First-principles data

B20 PtAl (P213, no. 198) by DFT-r2SCAN → a 4.878 Å, crystallographic density Dx 12.71 g cm⁻³, mean nearest-neighbour distance 2.604 Å, minimum distance between any two atoms 2.604 Å [observed: a = 4.863 Å (FeSi type, powder XRD with LaB6 standard), density = 12.8 g/cm³ (X-ray)]
hexagonal ordered W0.5Mo0.5Se2 (P-6m2, no. 187), Se-site Cl (next to 3 Mo), doped with 25% chlorine by PBE+D3(BJ) → a 3.239 Å, c 12.94 Å, mean dopant–neighbour distance over the 3 closest atoms 2.574 Å, relative change in volume per atom -0.751 %
sinoite (Si2N2O), Si-site Ga, 1/12 substitution by DFT-PBE → a 9.050 Å, cell length b 5.579 Å, c 4.943 Å, mean dopant–neighbour distance over the 4 closest atoms 1.884 Å, relative change in volume per atom 2.493 %
rhombohedral ordered Ga0.5Al0.5N (R3m, no. 160) by DFT-PBEsol → a 3.139 Å, c 15.37 Å, crystallographic density Dx 4.738 g cm⁻³, mean nearest-neighbour distance 1.905 Å, minimum distance between any two atoms 1.888 Å
monoclinic ordered Ba0.5Sr0.5Si2 (P2/m, no. 10), Si-site As (site 1 of 2), 1/16 substitution by DFT-PBEsol → a 5.121 Å, cell length b 4.045 Å, c 6.940 Å, mean dopant–neighbour distance over the 3 closest atoms 2.507 Å, relative change in volume per atom 0.616 %
rhombohedral CdSnP2 (R3m, no. 160), P-site Te (next to 3 Cd and 1 Sn), doped with 12.5% tellurium by DFT-PBEsol → a 4.266 Å, c 20.27 Å, mean dopant–neighbour distance over the 4 closest atoms 2.780 Å, relative change in volume per atom 5.116 %
triclinic ordered Sn0.25Si0.25Ge0.5 (P1, no. 1) by DFT-PBE → a 4.168 Å, cell length b 7.208 Å, c 7.241 Å
RuFe, slab model of the (110) surface, ~8 Å thick by DFT-PBE → a 2.960 Å, cell length b 4.186 Å, mean nearest-neighbour distance 2.533 Å, vertical height h between the lowest and highest atoms 6.579 Å
monoclinic Zr2CN (C2/m, no. 12) by DFT-PBE → a 10.92 Å, cell length b 3.294 Å, c 5.698 Å, crystallographic density Dx 6.862 g cm⁻³, mean nearest-neighbour distance 2.312 Å, interaxial angle β in the conventional cell 100.0 °
cubic Ga4PN3 (P-43m, no. 215), N-site S, 1/12 substitution by DFT-r2SCAN → a 4.804 Å, mean dopant–neighbour distance over the 4 closest atoms 2.366 Å, relative change in volume per atom 3.735 %
HfSnO4, slab model of the (010) surface, film thickness ca. 10 Å, Miller indices {110} referred to the underlying tetragonal lattice by DFT-PBEsol → a 3.199 Å, cell length b 6.785 Å, mean nearest-neighbour distance 2.022 Å, vertical height h between the lowest and highest atoms 9.512 Å
rhombohedral InBAsBi (R3m, no. 160) by DFT-PBE → a 4.130 Å, c 20.68 Å, crystallographic density Dx 6.681 g cm⁻³, mean nearest-neighbour distance 2.317 Å, minimum distance between any two atoms 2.067 Å
monoclinic Pd4AuAgSn4 (Pm, no. 6), Sn-site Sb (site 3 of 4), doped with 25% antimony by DFT-r2SCAN → a 5.661 Å, cell length b 4.458 Å, c 7.811 Å, mean dopant–neighbour distance over the 8 closest atoms 2.917 Å, relative change in volume per atom 0.819 %
orthorhombic ordered CdS0.25Te0.5Se0.25 (Pmm2, no. 25), Cd-site Ag (next to 2 Se and 2 Te), doped with 6.25% silver by DFT (LDA) → a 4.346 Å, cell length b 8.671 Å, c 6.149 Å, mean dopant–neighbour distance over the 4 closest atoms 2.618 Å, relative change in volume per atom -0.864 %
orthorhombic SnC (Pnnm, no. 58) by DFT-PBEsol → a 5.857 Å, cell length b 6.244 Å, c 3.528 Å, crystallographic density Dx 6.729 g cm⁻³, mean nearest-neighbour distance 1.862 Å, minimum distance between any two atoms 1.507 Å
HfTi2GeO8 (C222) by DFT-PBEsol → a 5.363 Å, cell length b 9.825 Å, c 5.374 Å